Computed values

With PBE+D3(BJ), we obtain for SnGeSe4 (space group C2/m) (P-3m1 order) a volume of 23.7 Å³/atom.

Measurements on unstrained SiO2 (P63/mmc) find a volume of 15.23 Å³/atom (diffraction). Calculations on β-tridymite SiO2 (space group P63/mmc) (-3% biaxial strain in the (11-20) plane) with PBE+D3(BJ) yield a volume of 16.7 Å³/atom.

When SrZnO2 (Pnma) is measured, the volume is 13.90 Å³/atom (diffraction). With rigid-ion Morse (force field), we obtain for SrZnO2 (space group No. 62) a volume of 13.9 Å³/atom.

When CdTe (F-43m) is measured, the volume is 34.01 Å³/atom (diffraction). Calculations on hexagonal CdTe (space group No. 186) with r2SCAN meta-GGA yield a volume of 35.3 Å³/atom.

Experimentally, unstrained PbS (Fm-3m) has a volume of 25.91 Å³/atom (150 K, diffraction). With DFT-LDA, we obtain for galena (PbS) (under biaxial strain of -0.5% in the (001) plane) a volume of 24.3 Å³/atom.

When unstrained Sb (R-3m) is measured, the volume is 29.96 Å³/atom (4 K, diffraction). Calculations on rhombohedral Sb (space group No. 166) (+1% axial strain in the [11-20] direction) with DFT (PBE) yield a volume of 32.8 Å³/atom.

With PET-MAD-S 1.6 (machine-learned potential), we obtain for InGaAl2Sb4 (space group No. 6) a volume of 30.7 Å³/atom.

With MACE-MPA-0 (machine-learned potential), we obtain for In3GaAl2N6 (space group No. 8) (under biaxial strain of -1% in the (100) plane) a volume of 13.2 Å³/atom.

When Ca (Fm-3m) at ambient pressure is measured, the volume is 43.34 Å³/atom (diffraction). Calculations on α-Ca (at p = 4 GPa) with MEAM (force field) yield a volume of 37.3 Å³/atom.

With rev-vdW-DF2, we obtain for WMo3S2Te6 (space group No. 44) (-0.75% axial strain in the [100] direction) a volume of 23.5 Å³/atom.

Calculations on spinel Y2CdSe4 (space group No. 227) with MACE-MPA-0 (machine-learned potential) yield a volume of 29.9 Å³/atom.

With DFT (PBE), we obtain for SmLa2Ni2Sb7 (space group Cmmm) a volume of 25.6 Å³/atom.

In the lab, unstrained AgInO2 (R-3m) shows a volume of 14.63 Å³/atom (diffraction). Calculations on 2H-AgInO2 (space group P63/mmc) (-1% biaxial strain in the (0001) plane) with PET-OMAD-S+D3(BJ) (machine-learned potential) yield a volume of 14.1 Å³/atom.

With PET-OMat-S (machine-learned potential), we obtain for GeAs2STe3 (space group No. 44) (at p = 3 GPa) a volume of 25.9 Å³/atom.

Calculations on In2TeSe (space group No. 123) (at p = 3 GPa) with MACE-MPA-0 (machine-learned potential) yield a volume of 24.1 Å³/atom.

With DFT (PBE), we obtain for Al7As4Sb3 (space group No. 160) (under biaxial strain of -4.5% in the (0001) plane) a volume of 24.6 Å³/atom.

Calculations on SiGeO4 (space group No. 119) with DFT (PBE) yield a volume of 9.9 Å³/atom.

With PET-OMat-S (machine-learned potential), we obtain for PdCo2RuGe2 (space group P-6m2) (at 20 GPa) a volume of 12.2 Å³/atom.

Calculations on Zr4Co7Ge6 (space group No. 229) (under biaxial strain of +1.2% in the (111) plane) with DFT (PBE) yield a volume of 14.6 Å³/atom.

With DFT (PBE), we obtain for BiSbSe3 (space group No. 9) (under biaxial strain of +1% in the (100) plane) a volume of 30.8 Å³/atom.

In the lab, Pt3Pb (Pm-3m) shows a volume of 16.71 Å³/atom (diffraction). Calculations on L12 Pt3Pb (space group No. 221) with DFT (PBE) yield a volume of 17.6 Å³/atom.

In experiments on unstrained CuMnO2 (C2/m), the volume is 11.38 Å³/atom (diffraction). Calculations on crednerite CuMnO2 (+1.5% axial strain in the [010] direction) with SevenNet-l3i5 (machine-learned potential) yield a volume of 12.2 Å³/atom.

With PBE+D3(BJ), we obtain for Sn4S3Se5 (space group No. 8) (Cm ordering, 33% unlike pairs) a volume of 24.4 Å³/atom.

With PET-MAD-S 1.6 (machine-learned potential), we obtain for TiGe (space group No. 166) a volume of 16.4 Å³/atom.